DFT results

Be_Si (site 3 of 3) in open-framework Si (Si24) in Cmcm (1 of 36 replaced) was studied in HSE06, where its calculated largest energy gap near the Fermi level equals 0.316 eV and its calculated HOMO-LUMO gap equals 0.000 eV. Experiment gives undoped Si (Cmcm) a band gap of 1.29 eV (powder, optical absorption edge). Neutral Bi_In in Bi₃InS₆ in Cmc2₁ (40-site supercell) was studied in DD-RSH-CAM, where its calculated largest energy gap near the Fermi level equals 1.767 eV and its calculated HOMO-LUMO gap equals 1.767 eV. Mg₂Cd₃HgS₆ in Cm was studied in HSE06, where its calculated largest energy gap near the Fermi level equals 2.370 eV and its calculated HOMO-LUMO gap equals 2.370 eV. Within HSEsol, Ba₆Ni₅O₁₅ in R32 is found to have a calculated largest energy gap near the Fermi level of 2.347 eV, a calculated HOMO-LUMO gap of 2.347 eV and a largest atomic spin magnetic moment of 1.684 Bohr magnetons. Within PBEsol, Na3InP2O8 in C2/m is found to have a calculated largest energy gap near the Fermi level of 3.443 eV and a calculated HOMO-LUMO gap of 3.443 eV. Sr-åkermanite (Sr₂MgSi₂O₇) in P4̄2₁m was studied in HSE06, where its calculated largest energy gap near the Fermi level equals 6.333 eV and its calculated HOMO-LUMO gap equals 6.333 eV. Experiment gives it an optical gap of 7.29 eV (powder, 10 K, host exciton peak in synchrotron VUV excitation spectrum). Au_Y in YVO₄ in I4₁/amd (1 of 6 replaced) was studied in DD-RSH-CAM (remark: doubtful), where its calculated largest energy gap near the Fermi level equals 3.195 eV. Measurements on undoped YVO4 (zircon, I41/amd) find a band gap of 3.8 eV (single crystal, optical absorption and reflectance). Within HSE06, Au substituting for Zn in MgHg2ZnS4 in R3m (1 in 4) is found to have a calculated largest energy gap near the Fermi level of 0.782 eV, a calculated HOMO-LUMO gap of 0.089 eV and a largest atomic spin magnetic moment of 0.302 Bohr magnetons. Within HSE06, neutral V_Sn (site 3 of 4) in ordered Sn₆Ge₀.₅Si₀.₅O₈ in P3m1 (30-site supercell) is found to have a calculated largest energy gap near the Fermi level of 2.007 eV and a calculated HOMO-LUMO gap of 0.083 eV. N_O (site 1 of 2) in KNaWO₂F₄ in P4/nmm (doped with 25% nitrogen) was studied in HSE06, where its calculated largest energy gap near the Fermi level equals 2.390 eV, its calculated HOMO-LUMO gap equals 2.390 eV, its total magnetic moment per cell equals 1 Bohr magnetons and its largest atomic spin magnetic moment equals 0.542 Bohr magnetons. Within HSE06, Se_O (site 1 of 4) in monoclinic AlNbO₄ (1 of 32 replaced) is found to have a calculated largest energy gap near the Fermi level of 3.638 eV and a calculated HOMO-LUMO gap of 3.638 eV. Bi_Ca in cubic antiperovskite Ca₃SnO (1 of 21 replaced) was studied in HSE06 (remark: doubtful: the cell isn't fully relaxed), where its calculated largest energy gap near the Fermi level equals 0.379 eV and its calculated HOMO-LUMO gap equals 0.000 eV. Within r²SCAN+D4, Mg_Bi in tetradymite-type Bi₂Te₂Se in R3̄m (1 of 14 replaced) is found to have a calculated largest energy gap near the Fermi level of 0.831 eV and a calculated HOMO-LUMO gap of 0.000 eV. Measurements on undoped Bi2Te2Se (R-3m) find a band gap of 0.3 eV. Within LDA, I_Te (next to 2 Mo and 1 W) in ordered W₀.₂₅Mo₀.₇₅Se₁.₂₅Te₀.₇₅ in P1 (1 of 6 replaced) is found to have a calculated largest energy gap near the Fermi level of 0.362 eV and a calculated HOMO-LUMO gap of 0.000 eV. Within PBEsol, Al substituting for In (site 2 of 2) in In4Ga2P3Sb3 in P1 (1 in 8) is found to have a calculated largest energy gap near the Fermi level of 0.281 eV and a calculated HOMO-LUMO gap of 0.281 eV. Zn_In in AgCuInGaSe₄ in I4̄ (1 of 4 replaced) was studied in HSE06, where its calculated largest energy gap near the Fermi level equals 1.101 eV and its calculated HOMO-LUMO gap equals 0.000 eV.